With DFT-LDA, we obtain for monoclinic Mg2SSe in Cm an orientationally averaged effective hole mass (harmonic average) of 0.665 m_0.
With DFT (PBE), we obtain for rhombohedral Cl6SnZn in R-3 a bulk elastic modulus of 24 GPa.
Calculations on a nanosheet of S4SnV with DFT (PBE) yield a unit cell dimension a of 3.470 Å, a lattice parameter b of 6.293 Å, a mean NN distance of 2.425 Å and a thickness d from the bottommost to the topmost atom of 2.872 Å.
With DFT (PBE), we obtain for orthorhombic GaInSe2 in I222 a formation energy of -0.50 eV/atom.
Calculations on Sr3CdF8 in Pm-3m with DFT (PBE) yield a static k value of 8.9.
With MACE-MPA-0 (machine-learned potential), we obtain for tetragonal Cu2LaSb4Y in P4mm a formation energy of -0.68 eV/atom.
With SevenNet-l3i5 (machine-learned potential), we obtain for trigonal Al10CrW in P312 a Hill shear modulus of 38.26 GPa, a Young's modulus (Voigt–Reuss–Hill average) of 103.5 GPa, a C11 of 163.4 GPa, a C12 of 96.86 GPa, a C13 of 87.96 GPa and a C33 of 181.7 GPa.
With SevenNet-0 (machine-learned potential), we obtain for monoclinic AlBiMg10 in C2 (remark: without LO-TO splitting) a highest optical phonon frequency at Γ of 214 1/cm.
Calculations on trigonal Ge5SiSn2 in P3m1 (strained +3.6% in shear between [0001] and [11-20]) with PBE+D3(BJ) yield a density of electronic states g(E) within roughly 0.2 eV on either side of the Fermi level of 0.108 states/eV per atom.
With EAM (force field), we obtain for tetragonal Co2NiPt in I4/mmm a volume per atom of 11.7 Å³ per atom.
Calculations on SiC in Cm (+0.8% uniaxial strain along [010]) with Tersoff (force field) (remark: doubtful: it relaxed to a cell whose proportions differ from the given one's by over 8%) yield a volume per atom of 11.3 Å³ per atom. When unstrained SiC (R3m) is measured, the volume is 10.33 Å³/atom (diffraction).
Calculations on cubic SbSi in Fm-3m with DFT (PBEsol) yield a density of electronic states g(E) within roughly 0.2 eV on either side of the Fermi level of 0.426 states/eV per atom, an average band velocity magnitude at E_F of 14.29 10⁵ m/s, a Hill shear modulus of 47.26 GPa, a Young's modulus (Voigt–Reuss–Hill average) of 118.8 GPa, a relative total energy (P-6m2 phase taken as zero) of -315.7 meV/atom and an isotropic Poisson ratio (VRH) of 0.257.